Calculated properties

HSE03 gives trigonal GeSi$_{2}$ (P3m1) a calculated band gap of 0.78 eV.
PBE predicts that PtPd3SiGe3 (Pm) (+1% biaxial strain in the (001) plane) has a calculated band gap of 0.00 eV.
PBE+D3 predicts that Ca$_{3}$PCl$_{3}$ perovskite (+3.6% shear strain between [110] and [001]) has a calculated band gap of 1.68 eV.
r2SCAN gives K2AgF4 (I4/mmm) (+0.75% biaxial strain in the (110) plane) a calculated band gap of 0.00 eV.
HSE06 predicts that a sheet of Bi$_{2}$InSbTe$_{6}$ (+2% biaxial strain in its plane) has a calculated band gap of 1.02 eV.
When CdSiO3 (P21/c) is measured, the band gap is 5.1 eV (powder, 10 K, synchrotron UV-VUV luminescence excitation edge). HSE06@PBE gives CdSiO3 (R32) a calculated band gap of 3.44 eV.
revTPSS predicts that orthorhombic Ti$_{3}$VO$_{8}$ (titanium vanadium oxide) (Immm) (+1% uniaxial strain along [010]) has a calculated band gap of 0.00 eV.
LDA predicts that a sheet of tungsten sulfide selenide has a calculated band gap of 1.80 eV.